BEEF-vdW predicts that ZrPdPtGe₂ (#119) has a ΔHf of -0.49 eV/atom.
HSE06 gives Ti₂Cu₅Ni₅ (#51) (periodic 2/2 multilayer) a mean atomic volume of 11.8 A^3/atom.
r2SCAN gives TiIrRh (P2/c) (2 + 2 superlattice) a D_calc of 13.18 g/cc, a mean distance to the closest neighbouring atom of 2.653 Å, an a of 5.387 Å, a b lattice parameter of 7.762 Å, a cell parameter along the c axis of 8.554 Å and a conventional unit-cell parameter β of 104.8 deg.
PET-OMat-S (machine-learned potential) predicts that Fe₂CoGa₄ (#139) has an isotropic shear modulus μ (Hill approximation) of 84.27 GPa, an E_Hill of 211.9 GPa, a C11 of 229.1 GPa, a C12 of 101.5 GPa, a C13 of 104.3 GPa and a C33 of 230.9 GPa.
rev-vdW-DF2 gives TaSeS (#160) (periodic 2/2 multilayer) a mean atomic volume of 20.6 A^3/atom.
PBEsol predicts that TaTiIr₂Rh₂Zn₂ (#115) (periodic 2/2 multilayer) (remark: doubtful: the average over energy may be far from the value at the Fermi level itself, and can even change the other way) has a density of electronic states g(E) within roughly 0.4 eV on either side of the Fermi level of 0.316 states/eV per atom.
r2SCAN gives TaNi₃Ga₂ (#123) a mean atomic volume of 12.6 A^3/atom.
r2SCAN+SOC gives MoPd₂ (#139) a mean atomic volume of 14.9 A^3/atom.
PET-OMAD-S (machine-learned potential) gives LaYScGaC (#47) (periodic 3/3 multilayer) a mean atomic volume of 22.1 A^3/atom.
LDA predicts that YCu3AsP (P3m1) (1 + 1 superlattice) has a ΔHf of -0.58 eV/atom.
BEEF-vdW predicts that Hf₄MnFe₃ (#123) has a net magnetic moment μ of 0.03 μB per atom.
PBEsol gives Nb₂Ru₄TiAl (#123) (periodic 1/1 multilayer) (remark: doubtful: the average over energy may be far from the value at the Fermi level itself, and can even change the other way) a density of electronic states g(E) within roughly 0.4 eV on either side of the Fermi level of 0.669 states/eV per atom.
r2SCAN gives Hf₂Ta₂WRu (#25) (periodic 2/2 multilayer) a D_calc of 15.62 g/cc, a mean distance to the closest neighbouring atom of 2.779 Å, an a of 3.244 Å, a b lattice parameter of 10.09 Å, a cell parameter along the c axis of 6.522 Å and a Ta–neighbour distance averaged over the 14 closest atoms of 3.035 Å.
HSE06 predicts that a sheet of CoSe (two layers, turned 180°, Se over Co) has a density of electronic states g(E) within roughly 0.2 eV on either side of the Fermi level of 0.514 states/eV per atom.
r2SCAN gives alpha-PtO2 (P-3m1) a calculated electronic band gap of 1.68 eV. In experiments on PtO2 (P-3m1), the band gap is 1.3 eV (film, optical).
r2SCAN predicts that Mn₂Co₂Pt₂AlGa (#115) (periodic 1/1 multilayer) (remark: doubtful: it includes the strain energy of another functional's geometry) has a ΔHf of -0.64 eV/atom.